## CaTi2Pt2 (I4/mmm), at the lattice parameters of CaZr2Pt2
HSEsol results
wavenumber of the lowest-lying optical phonon at the Brillouin zone centre (negative if imaginary): 93.89 cm^-1

## In2PBi (P3m1)
r²SCAN results
remark: without LO-TO splitting
highest-frequency Γ mode without LO–TO splitting: 309 cm^-1

## SnHfO3 (R3m), relaxed from R3m
MS0 results
theoretical band gap Eg: 3.00 eV

## Ni2CuIn (P4/mmm), at the lattice parameters of Pd2CuIn
r²SCAN results
net magnetization: 0.00 μB/atom

## HgZn4Te5 (I-4m2)
DD-r²SCANH results
theoretical band gap Eg: 1.55 eV

## MoRuAl (I4mm)
TM results
(ρλ)_ab: 11.90 10⁻¹⁶ Ω m²
ρλ product along [001]: 11.85 10⁻¹⁶ Ω m²

## BiVO4 (bismuth vanadate) (I41/amd), at the lattice parameters of YVO4
HSE06+BSE results
RI at 589 nm (incl. excitons): 2.553
experiment: unstrained BiVO4 (phase not stated): refractive index = 2.45 (single crystal, at 670 nm, mean refractive index)

## WCu2 (P6/mmm), at the lattice parameters of TiCu2
HSE results
N(E) within ~0.2 eV of EF: 0.772 states/eV per atom

## LaMgPd2Zn (I-4m2), at the lattice parameters of SrMgPd2Zn
GGA-PBEsol results
N(E) within ~0.2 eV of EF: 0.521 states/eV per atom
free-carrier plasma energy averaged over all directions: 4.853 eV
ωp (basal plane): 5.059 eV
intraband plasma energy for polarisation parallel to the c axis: 4.410 eV
(ρλ)_avg over directions: 13.41 10⁻¹⁶ Ω m²
(ρλ)_ab: 12.40 10⁻¹⁶ Ω m²

## W3Ta4Mo5 (Imm2)
HSE results
transverse elastic wave velocity in the polycrystal: 2.657 km/s
elastic Debye temperature θD: 350.3 K

## InGaTe (P3m1)
r²SCAN results
remark: without LO-TO splitting
highest-frequency Γ mode without LO–TO splitting: 134 cm^-1

## Sn2Y2Cu2As3P (Cm)
GGA-PBEsol results
bulk modulus K: 73 GPa

## Ba2CaTaS6 (C2/m)
OFR2 results
mean atomic volume: 25.0 Å³/atom

## LTO lanthanum cuprate
HSE results
mean atomic volume: 13.6 Å³/atom
experiment: volume = 13.63 Å³/atom (diffraction)

## CsErS2 (R-3m)
r²SCAN50 results
mean atomic volume: 28.5 Å³/atom

## NiAuAgIn (I-4m2)
r²SCAN results
mean atomic volume: 16.3 Å³/atom